DFT results

Q: What does PBEsol give for a C_N center in rock-salt ZrN (substitution level 1/16)?
A: The lattice constant a is 4.552 Å, the mean distance from the doped site to its 6 nearest neighbours is 2.266 Å and the change in volume per atom is 0.515 %.

Q: What does PBE give for ordered CuAl₀.₅In₀.₅F₄ (Immm)?
A: The mean distance from Al to its 6 nearest neighbours is 1.851 Å.

Task: estimate the PBE result for Te substituting for Cl (site 2 of 2) in CsRbO6Cl2 (R3m) (1 in 6) (remark: doubtful).
Answer: lattice constant c 18.23 Å

Task: estimate the PBEsol result for the (1 0 0) surface plane of ordered Zr₀.₅Ti₀.₅O₂ (Pmn2₁) (film 3.9 angstroms in thickness).
Answer: ionization potential 7.61 eV

Q: What does LDA give for a neutral Va_Ge center in alpha-quartz GeO₂ (27-site supercell)?
A: The mean outward shift of the defect site's first shell of neighbours is -0.248 Å and the largest shift of a host atom is 0.663 Å.

Q: What does LAK give for an isolated sheet of ordered Hf₀.₅Zr₀.₅Sn₂S₆?
A: The electron affinity is 5.49 eV.

Task: estimate the PBEsol result for Co₄Ni₃PtB₄ (Amm2).
Answer: density 10.12 g/cm³, mean distance to the nearest neighbour 2.087 Å, lattice constant a 4.266 Å, lattice constant b 7.090 Å, lattice constant c 7.054 Å and mean distance from Ni to its 15 nearest neighbours 2.471 Å

Q: What does PBEsol give for CoWP (Pnma)?
A: The volume is 11.9 Å³ per atom.

Q: What does rev-vdW-DF2 give for an isolated sheet of ordered Hf₀.₅Zr₀.₅S₁.₅Se₀.₅ (Pm) (number of layers: 1) (remark: doubtful)?
A: The electron affinity is 5.50 eV.

Task: estimate the SCAN result for a P_C center in Zr₄Al₂CN (P-3m1) (substitution level 1/4).
Answer: density of states within about 0.4 eV of the Fermi level 0.366 states/eV per atom

Q: What does PBEsol give for VMnC (I-4m2)?
A: The density of states within about 0.2 eV of the Fermi level is 0.828 states/eV per atom.

Task: estimate the mBJ result for MgGeO3 (Cm).
Answer: hole mass (harmonic mean over directions) 5.896 m_e

Q: What does PBE give for ordered TaW₀.₅Mo₀.₅S₄ (Cm)?
A: The density of states within about 0.4 eV of the Fermi level is 0.401 states/eV per atom.

Q: What does PBE+D3(BJ) give for Si6C5Ge (P1)?
A: The density of states within about 0.4 eV of the Fermi level is 0.096 states/eV per atom.

Experiment gives SnO (P4/nmm) an ionisation energy of 4.65 eV (film, p-type, measured in air, photoelectron spectroscopy in air).
Q: What does vdW-DF-cx give for an isolated sheet of alpha-SnO (2-layer)?
A: The ionization potential is 4.38 eV.

Task: estimate the r2SCAN result for Sn2GeSi5 (Amm2).
Answer: shear modulus (Hill average) 51.64 GPa, Young's modulus (Hill average) 126.3 GPa, energy of mixing from Ge3Si5 and Sn3Si5 in the Amm2 structure -16.46 meV/atom, Poisson's ratio (Hill average) 0.223, Vickers hardness (empirical estimate) 7.797 GPa and longitudinal speed of sound in a polycrystal 6.062 km/s

Task: estimate the PBEsol result for Ge substituting for In (site 1 of 3) in In3AlN4 (P3m1) (1 in 12).
Answer: lattice constant a 3.409 Å, lattice constant c 11.13 Å, mean distance from the doped site to its 4 nearest neighbours 1.911 Å and change in volume per atom -1.464 %

Q: What does SCAN give for a neutral W vacancy in delta-WN (P-6m2) (36-atom cell)?
A: The density of states within about 0.4 eV of the Fermi level is 0.412 states/eV per atom.

Task: estimate the PBEsol result for the (1 0 0) surface plane of TaPtSi₂ (Pmn2₁) (film 7.0 angstroms in thickness).
Answer: mean distance to the nearest neighbour 2.450 Å, distance between the film's outermost nuclei 5.490 Å and shortest distance between two atoms 2.343 Å

Q: What does EAM (force field) give for the (1 1 0) surface plane of CoNi₂Cu₂ (I4/mmm) (film 5.2 angstroms in thickness)?
A: The surface energy is 1.76 J/m².

Task: estimate the PBEsol result for the (1 1 1) surface plane of NiAg₃ (Pm-3m) (film 6.8 angstroms in thickness).
Answer: calculated band gap 0.00 eV

Experiment gives Si3N4 (phase not stated) a mean surface energy of 1.8 J/m² (powder, clean, not oxidised).
Task: estimate the RPBE+D3 result for the (0001) surface plane of beta-Si₃N₄ (film 4.3 angstroms in thickness) (remark: doubtful: it includes the strain energy of another functional's geometry).
Answer: surface energy 2.99 J/m²

Task: estimate the r2SCAN+D3(BJ) result for the (0 1 0) surface plane of AlNbO₄ (Pbcn) (film 11.3 angstroms in thickness) (remark: doubtful: it includes the strain energy of another functional's geometry).
Answer: surface energy 1.44 J/m²

Experimentally, Li2Se (Fm-3m) has a volume of 18.05 Å³/atom (diffraction).
Task: estimate the PBE result for antifluorite Li2Se (Fm-3m).
Answer: volume 18.1 Å³ per atom